{"formula": "Ba3Mg2As4", "sg": "C2/m, monoclinic", "case": "(0 1 0) facet, film thickness 6.8 Å", "xc": "HSEsol", "remark": "doubtful: the gap is so narrow that the bands may be crossed or inverted", "calculated energy gap [eV]": 0.10}
{"formula": "RbK3Na2As2", "sg": "P3m1", "case": "(11-20) surface, 13.3 Å film", "xc": "HSE06 hybrid DFT", "calculated energy gap [eV]": 0.44}
{"formula": "Y2GeCl2", "sg": "P-3m1, trigonal", "xc": "r2SCAN+D3(BJ)", "calculated energy gap [eV]": 0.26}
{"formula": "Mo12NiPtGa2", "sg": "Fm-3", "xc": "r2SCAN meta-GGA", "calculated energy gap [eV]": 0.00}
{"formula": "MgPt2Zn2Ga2", "sg": "R-3m, rhombohedral", "xc": "r2SCAN+D3(BJ)-ATM", "calculated energy gap [eV]": 0.00}
{"formula": "ZnIn2S4", "sg": "P-42m, tetragonal", "xc": "B1WC", "calculated energy gap [eV]": 2.50, "experiment": "ZnIn2S4 (hexagonal, P63mc): band gap = 2.4 eV (powder, UV-vis diffuse reflectance)"}
{"formula": "AgCuGa4", "sg": "P4/mmm, tetragonal", "case": "(1 0 1) facet, film thickness 3.4 Å", "xc": "r2SCAN+rVV10", "calculated energy gap [eV]": 0.00}
{"formula": "ordered ScTa0.5Nb0.5O4", "sg": "P2, monoclinic", "xc": "GW (G₀W₀@PBEsol)", "calculated energy gap [eV]": 5.53}
{"formula": "BaVS3", "sg": "Cmc21, orthorhombic", "xc": "AM05", "calculated energy gap [eV]": 0.00}
{"formula": "GdNbO4", "sg": "I41/amd, tetragonal", "xc": "N12-SX", "calculated energy gap [eV]": 5.60, "experiment": "GdNbO4 (monoclinic fergusonite, C2/c): band gap = 4.93 eV (powder, UV-vis diffuse reflectance)"}
{"formula": "In4GaAlN3As3", "sg": "Cm", "xc": "BLYP", "calculated energy gap [eV]": 0.00}
{"formula": "ordered PdTeSe0.5S0.5", "sg": "P21, monoclinic", "case": "(1 0 0) facet, film thickness 12.2 Å", "xc": "DFT (PBEsol)", "calculated energy gap [eV]": 0.00}
{"formula": "SrMg2Rh", "sg": "Cmcm, orthorhombic", "case": "(0 0 1) facet, film thickness 16.0 Å", "xc": "SOGGA", "calculated energy gap [eV]": 0.00}
{"formula": "Pb3CdS2Se2", "sg": "R-3m, rhombohedral", "case": "(10-10) facet, film thickness 6.0 Å", "xc": "N12", "calculated energy gap [eV]": 0.43}
{"formula": "Zr8Cu", "sg": "I4/mmm, tetragonal", "case": "(1 0 0) facet, film thickness 9.5 Å", "xc": "DFT (PBEsol)", "calculated energy gap [eV]": 0.00}
{"formula": "YTi6Sn4", "sg": "R-3m", "case": "(10-11) surface, 14.5 Å film", "xc": "DFT-LDA", "calculated energy gap [eV]": 0.00}
{"formula": "Pt2IBr2Cl3", "sg": "Cc", "xc": "B1WC", "calculated energy gap [eV]": 1.81}
{"formula": "NbSi", "sg": "P213, cubic", "xc": "HSE12s+SOC", "calculated energy gap [eV]": 0.00}
{"formula": "Ti5WRu4", "sg": "P4/mmm, tetragonal", "case": "(1 1 0) facet, film thickness 8.6 Å", "xc": "optB88-vdW", "calculated energy gap [eV]": 0.00}
{"formula": "Mg3BN3", "sg": "P63/m, hexagonal", "case": "(0001) facet, film thickness 6.7 Å", "xc": "HSE06 hybrid DFT", "calculated energy gap [eV]": 3.07}
{"formula": "GaAlBAs3", "sg": "Imm2, orthorhombic", "case": "(1 0 0) facet, film thickness 5.6 Å", "xc": "HSE06 hybrid DFT", "calculated energy gap [eV]": 0.00}
{"formula": "Sc4Ni2GaGe4", "sg": "C2/m, monoclinic", "case": "(1 1 0) facet, film thickness 7.6 Å", "xc": "DFT (PBEsol)", "calculated energy gap [eV]": 0.00}
{"formula": "MgAlB4", "sg": "P6/mmm", "case": "(11-20) surface, 7.6 Å film", "xc": "r2SCAN meta-GGA", "calculated energy gap [eV]": 0.00, "experiment": "bulk MgAlB4 (phase not stated): band gap = 0 eV (a metal, no gap)"}
{"formula": "MgZn2Te3", "sg": "C2221, orthorhombic", "xc": "HSE06 hybrid DFT", "calculated energy gap [eV]": 2.44}